Within RPBE//rev-vdW-DF2, the reaction Si3H8* → SiH3SiH2SiH2* + H* on Si-terminated tetragonal MoSi2(112) precovered with 16.9 Si per nm² (1.24 nm² cell) (remark: the surface itself rearranges; the layer rearranges into a lower form than its reference; the layer has a lower arrangement that the search missed; counts from the reactant's rearranged layer) is found to have a reverse activation energy relative to the separately adsorbed products of 1.91 eV.
Within HSE06-D3(BJ)//r2SCAN+rVV10 with a ωB97M-V cluster correction, the etch step (*O)3HfF + HF(g) → (*O)2HfF2···*OH (HF adding across the Hf-O back bond; Hf in place of the reacting Si atom) on OH-terminated SiO₂(101) (α-cristobalite, single silanols, 4.9 OH nm⁻²) (1.63 nm² supercell) (remark: not checked against measurements) is found to have a pre-reaction adsorption energy (negative = favorable) of -0.86 eV and an E_rxn (product minus isolated reactants) of -0.87 eV.
Within harmonic transition-state theory on RPBE//rev-vdW-DF2, CHCHC* → CHCC* + H* on the Al-terminated Al₃Ta(110) surface is found to have a log10 of the forward rate constant in s⁻¹ at 200 °C of -4.3, a log10 of the forward rate constant in s⁻¹ at 300 °C of -1.2, a log10 of the forward rate constant in s⁻¹ at 400 °C of 0.9 and a common logarithm of the rate constant of the back reaction in s⁻¹ per site, at 300 °C and unit coverages of 0.7.
Within HSE, Si-site La (LaSi) in 3C-SiC [F4̄3m] (q = -1) (remark: from a small supercell, whose images affect the defect strongly) is found to have a separation between the lanthanum atom and each of its 4 nearest carbon atoms of 2.27 angstrom and a force constant k of the La–C stretch (4 nearest C atoms) of 11.5 eV/Å².
Within HSE, Se_ad on free-standing ML 2H-MoTe₂ (remark: the defect holds the carrier little better than the perfect sheet does; a charge is only barely stable; such values missed their lab check) is found to have a trap level E_t − E_v (0/−) of 1.50 eV, a trap depth E_c − E_t (0/−) of 0.06 eV and a Fermi-level position of the 0/-1 charge-state transition, with the vacuum level as zero of -3.71 eV.
Within LC-ωPBE-D3(BJ)/SMD//B3LYP-D4, the Si–H bond-breaking reaction of the model silicon cluster Si(SiH₃)F₂-H with OH⁻ in water (1 M etchant, 3 more waters treated explicitly, associative channel) (remark: this method missed its lab check) is found to have a free energy of the pre-reaction complex with respect to the isolated reactants at 25 °C of 36.7 kJ mol⁻¹, a ΔG(INT) vs. separated reactants (adduct, 25 °C) of -53.7 kJ mol⁻¹, a TS2 free energy referenced to the infinitely separated reactants (Si–H bond rupture and 3-fold H transfer, 25 °C) of 25.6 kJ mol⁻¹ and a free energy of the product complex with respect to the isolated reactants at 25 °C of -138.4 kJ mol⁻¹.
O-site C (CO) in monoclinic HfO₂ (3-fold Hf-coordinated O site, mean distance 2.08 Å, total magnetic moment 0 μB for q = +6 and 1 μB for q = +5) was studied in DD-r2SCAN (remark: it has rearranged away from the named sites; one charge is never the lowest (negative U); an unsure charge correction; the host also self-traps holes; such values missed their lab check), where its vertical emission energy for radiative hole capture at charge state +5 equals 0.80 eV and its E_abs for hole photoemission to the valence band from q = +6 (vertical) equals 4.86 eV.
Within transition-state theory on optB88-vdW//r2SCAN+rVV10, the reaction SiMe2(C2H4CF3)(NMe2) → SiMe2(C2H4CF3)* + NMe2* (SiMe2(C2H4CF3)(NMe2) = (dimethylamino)dimethyl(3,3,3-trifluoropropyl)silane) on bare (111) face of copper (0.88 nm² supercell, gas pressure 10 Pa) (remark: r2SCAN+rVV10 missed its lab check on sticking probabilities; crowded by its periodic images; with estimated vibrations) is found to have a log10[k(250 °C)/s⁻¹] for the adsorbed precursor state reacting of -4.1.
MoCl₂ on Si-terminated Mo₃Si(110) was studied in RPBE//rev-vdW-DF2 (remark: the same calculation in rev-vdW-DF2 missed its lab check), where its energy of formation from Mo(s), HCl(g) and H₂(g) equals -1.27 eV.
Within PBEsol on r2SCAN+rVV10 geometries, a short-circuited Cr(111)/wurtzite Al₀.₇₅Sc₀.₂₅N(0001)/Cr(111) capacitor (single-domain ordered alloy film of 8 cation planes, less abundant cation in zigzag chains, atomically sharp contacts to bcc chromium strained to the film) (remark: the same calculation in r2SCAN+rVV10 missed its lab check; the electrode is strained by up to 7.1%; an electrode reconstructed; sensitive to spin; includes any change in the interface's bonding) is found to have a change in electron Schottky barrier height on polarization reversal (P away from minus toward the electrode) of -0.05 eV.
Bis(2,4-dimethylpentadienyl)ruthenium adsorbed on amorphous Ta2O5 with 4.7 OH per nm² (1.27 nm² cell) was studied in r2SCAN+rVV10 (remark: one patch of a glass that a learned potential made; the slab has a lower form), where its change in the surface-normal dipole moment per cell on adsorption, positive if its positive end is on the vacuum side equals 0.29 e Å, its ΔE_ZPE of adsorption equals 0.06 eV and its ΔS_ads (harmonic, 250 °C, 1 bar) equals -199 J/(mol K).
Within r²SCAN, SrRu2P2 [I4/mmm] is found to have a lattice parameter a of 4.031 angstrom and a c-axis lattice parameter of 11.334 angstrom. Measurements on it find a = 4.033, c = 11.135 Å (diffraction).